Calculated properties

Fe6GaSn (P4/mmm, tetragonal) / PBEsol / electronic DOS in a window of about ±0.2 eV centered on the Fermi energy 0.829 states/eV per atom / spin polarization ratio near the Fermi energy -37.84 % / highest spin moment of any atom 2.537 μB / magnetocrystalline anisotropy per atom (positive favours an easy axis over an easy plane) -0.024 meV atom⁻¹ / magnetocrystalline anisotropy energy per unit volume (positive values favor an easy axis) -0.320 MJ/m³ / μ_orb of the most magnetic element 0.059 μB
MoNi2Zn (P4/mmm, tetragonal) / LDA / electronic DOS in a window of about ±0.2 eV centered on the Fermi energy 0.682 states/eV per atom / average vF 3.731 10⁵ m/s
Ru2IrO6 (P-3m1) / PBEsol+U / electronic DOS in a window of about ±0.2 eV centered on the Fermi energy 0.356 states/eV per atom
Pd3In2Sn3 (R-3m, rhombohedral) / r²SCAN+rVV10 / electronic DOS in a window of about ±0.2 eV centered on the Fermi energy 0.335 states/eV per atom
Ti3TaAl2C2 (P3m1, trigonal) / LDA / electronic DOS in a window of about ±0.2 eV centered on the Fermi energy 0.375 states/eV per atom
Zr2GeBiTe2 (P-4m2, tetragonal) / LDA / electronic DOS in a window of about ±0.2 eV centered on the Fermi energy 0.379 states/eV per atom
Pt3Se4Te2 (Cm, monoclinic) / LDA / electronic DOS in a window of about ±0.2 eV centered on the Fermi energy 0.333 states/eV per atom
PtAuSb2 (P-3m1, trigonal), on the lattice of PtAuBi2 / HSE06 / electronic DOS in a window of about ±0.2 eV centered on the Fermi energy 0.365 states/eV per atom / average vF 7.524 10⁵ m/s
MgCu4P2 (R-3m) / r²SCAN / electronic DOS in a window of about ±0.2 eV centered on the Fermi energy 0.137 states/eV per atom
NbPd2Au (R-3m, rhombohedral) / OFR2 / electronic DOS in a window of about ±0.2 eV centered on the Fermi energy 0.724 states/eV per atom / average vF 5.355 10⁵ m/s
Pb2CdZnSe4 (Pmmm, orthorhombic) / WC / electronic DOS in a window of about ±0.2 eV centered on the Fermi energy 0.208 states/eV per atom
Ti3Rh2Cu2Al (Pmm2), +2.4% biaxial strain in the (001) plane / LDA / electronic DOS in a window of about ±0.2 eV centered on the Fermi energy 0.941 states/eV per atom
LaFeCN (P4/nmm, tetragonal), at 15 GPa / MS2 / electronic DOS in a window of about ±0.2 eV centered on the Fermi energy 0.378 states/eV per atom
Mn2AlB2 MAB phase, +2% uniaxial strain along [001] / r²SCAN / electronic DOS in a window of about ±0.2 eV centered on the Fermi energy 0.367 states/eV per atom / spin polarization ratio near the Fermi energy 79.41 % / highest spin moment of any atom 0.551 μB / strain energy Es 5.061 meV atom⁻¹ / σ (uniaxial, tension positive) 8.226 GPa [measured: unstrained Mn2AlB2 (Cmmm): ordered moment 0.71 μB (for Mn, 1.6 K, neutron powder diffraction)]
Mg2Ge2Se3Te3 (Cm, monoclinic) / rev-vdW-DF2 / electronic DOS in a window of about ±0.2 eV centered on the Fermi energy 0.158 states/eV per atom
zinc blende CoN / BLYP / electronic DOS in a window of about ±0.2 eV centered on the Fermi energy 0.785 states/eV per atom / average vF 4.672 10⁵ m/s
MnRuSe2 (P-4m2, tetragonal) / r²SCAN+rVV10 (remark: doubtful) / electronic DOS in a window of about ±0.2 eV centered on the Fermi energy 0.425 states/eV per atom / average vF 4.176 10⁵ m/s / spin polarization ratio near the Fermi energy 17.38 % / highest spin moment of any atom 3.351 μB
Mo5Pd (P4/mmm, tetragonal), on the lattice of Ta5Pd / v2-sregTM / electronic DOS in a window of about ±0.2 eV centered on the Fermi energy 1.210 states/eV per atom
LiSc2CSn (P4/mmm) / HSE06 / electronic DOS in a window of about ±0.2 eV centered on the Fermi energy 0.290 states/eV per atom
Ti2Cr (I4/mmm), +1.5% biaxial strain in the (001) plane / LDA (VWN) / electronic DOS in a window of about ±0.2 eV centered on the Fermi energy 1.810 states/eV per atom / average vF 2.306 10⁵ m/s
MnNiS2 (P-4m2) / r²SCAN+rVV10 / electronic DOS in a window of about ±0.2 eV centered on the Fermi energy 0.480 states/eV per atom / average vF 3.379 10⁵ m/s
3R-CaSi2 (R-3m) / r²SCAN / electronic DOS in a window of about ±0.2 eV centered on the Fermi energy 0.237 states/eV per atom / average vF 3.908 10⁵ m/s / Hill shear modulus 51.57 GPa / E_VRH 123.0 GPa / elastic stiffness coefficient c11 142.9 GPa / elastic stiffness coefficient c12 38.23 GPa
CoPtCuAl3 (Pmm2, orthorhombic) / r²SCAN / electronic DOS in a window of about ±0.2 eV centered on the Fermi energy 0.516 states/eV per atom / spin polarization ratio near the Fermi energy -39.71 % / highest spin moment of any atom 1.946 μB
CoNi3Se2S2 (Cmm2, orthorhombic) / optB86b-vdW / electronic DOS in a window of about ±0.2 eV centered on the Fermi energy 0.765 states/eV per atom / spin polarization ratio near the Fermi energy 24.66 % / highest spin moment of any atom 0.945 μB